According to r²SCAN, NaFeSn2O6 [C2/c] (-0.8% (001) biaxial strain) (remark: not the ground state) has a magnetic moment of 0.50 μB per atom.
According to GGA-PBEsol, B2 YZn [Pm-3m] (+1% (111) biaxial strain) has a lattice constant a of 3.537 Å, a density of 5.790 g/cm³, a mean distance to the nearest neighbour of 3.032 Å, a shortest distance from Zn to its first shell of neighbours of 3.032 Å, a longest distance from Zn to its first shell of neighbours of 3.074 Å and a strain normal to the (111) plane of -0.530 %. In the lab, unstrained YZn (Pm-3m) shows a = 3.577 Å.
According to PET-OMat-S (machine-learned potential), KGeAsCl2 [P-6m2] has a bulk modulus of 20 GPa.
According to GGA-PBE, SrScCuS3 [Cmcm] has a calculated smallest direct gap of 1.122 eV.